| Compound | Space group | Case | Method | Remark | Result | measured |
|---|---|---|---|---|---|---|
| MgHgZn₃Se₅ | R3m | - | HSE06 | - | calculated minimum direct energy gap 1.322 eV | - |
| Al₄NP₂Bi | Pmm2 | with the lattice vectors of Ga₄NP₂Bi | r2SCAN | - | ⟨dNN⟩ 2.268 Å; mean first-shell distance at the Al site 2.227 Å | - |
| Ta₄ZnGeC₂ | P6̄m2 | - | PET-OMAD-S (machine-learned potential) | - | minimum optical phonon frequency ω_min at the Γ point (imaginary modes negative) 60.19 cm⁻¹ | - |
| Ag2Ga2SeTe3 | C2 | - | MACE-MPA-0 (machine-learned potential) | - | bulk elastic modulus 39 GPa | - |
| BiTeO | I4/mmm | - | r2SCAN | - | formation energy -0.7 eV atom⁻¹ | - |
| SrAuSi | P6₃/mmc | - | PBEsol | - | formation energy -0.7 eV atom⁻¹ | - |
| Au₃Ag | Cmmm | - | PBEsol | - | average volume per atom 17 Å³/atom | - |
| Cd₃SbBr₂Cl | Pm | - | HSE06 | - | calculated minimum direct energy gap 1.387 eV | - |
| Mo₃Nb | Cmcm | - | optB86b-vdW | - | DOS within ~0.2 eV of EF 0.479 states/eV per atom | - |
| AlIn₃P₂AsSb | P1 | - | PBEsol | - | formation energy -0.2 eV atom⁻¹ | - |
| HfV₂ | I4/mmm | - | r2SCAN | - | ρph(300 K) in the ab plane 40.15 uOhm cm; phonon-limited resistivity along the c axis at 300 K 60.88 uOhm cm; electron-phonon coupling constant λ 0.804; average distance an electron travels between collisions at 300 K 2.550 nm | HfV2 (Fd-3m): resistivity = 70 μΩ cm (polycrystal, 293 K, four-probe); HfV2 (Laves phase, Fd-3m): electron–phonon coupling constant = 1 |
| Ca₂SiO₄ | Fddd | - | PBEsol | - | bulk elastic modulus 105 GPa | Ca2SiO4 (P21/c): bulk modulus = 103 GPa (powder) |
| ZrV₄W | F4̄3m | at 3 GPa | PBEsol | - | DOS within ~0.2 eV of EF 1.412 states/eV per atom | - |
| TeS₂ | R3̄m | (0001) in-plane biaxial strain of -2% | PET-OMAD-S+D3(BJ) (machine-learned potential) | doubtful: it relaxed to a cell whose proportions differ from the given one's by over 8% | average volume per atom 22 Å³/atom | - |
| In₂Ga₂Al₃As₇ | R3m | - | r²SCAN+D3(BJ) | - | hole eff. mass (directional harmonic avg.) 0.205 m₀ | - |
| L12 Ag₃In | - | - | LDA | - | DOS within ~0.2 eV of EF 0.284 states/eV per atom; average band velocity magnitude at EF 12.51 10⁵ m/s | - |
| PdCu4In | F-43m | - | PBEsol | - | formation energy -0.1 eV atom⁻¹ | - |
| TlBiSTe | R3m | - | LDA | without LO-TO splitting | maximum zone-center phonon frequency (no LO-TO splitting) 173 cm⁻¹ | - |
| TaSnSSe₃ | P3m1 | shear strain of +4.5% between the [112̄0] and [11̄00] directions | r²SCAN+D3(BJ)-ATM | - | DOS within ~0.2 eV of EF 0.361 states/eV per atom; elastic strain energy 7.355 meV/atom; shear stress 2.201 GPa | - |
| Mg₂Nb₂S₇ | C2/m | - | HSE06 | - | cell parameter a 7.686 Å; b 11.22 Å; c lattice constant 6.381 Å; ρ 2.790 g cm⁻³; ⟨dNN⟩ 2.354 Å; interaxial angle β in the conventional cell 97.22 deg | - |
| RbAlF4 | P4/mmm | - | HSE06 | - | cell parameter a 3.672 Å; c lattice constant 6.349 Å; ρ 3.655 g cm⁻³; ⟨dNN⟩ 1.986 Å | a = 3.659, c = 6.306 Å (diffraction) |
| YMn₂Zn | R3m | - | RPA@PBEsol | doubtful: it includes the strain energy of another functional's geometry | formation energy 0.0 eV atom⁻¹ | - |
| MgHg₄STe₄ | I4̄m2 | - | r²SCAN+D4 | - | calculated band gap Eg 0.1 eV | - |
| Bi₅SbWO₁₂ | P1 | (010) in-plane biaxial strain of +4.5% | CHGNet 0.3.0 (machine-learned potential) | - | elastic strain energy 16.09 meV/atom; direction-averaged in-plane stress σip (positive for tension) 3.104 GPa | - |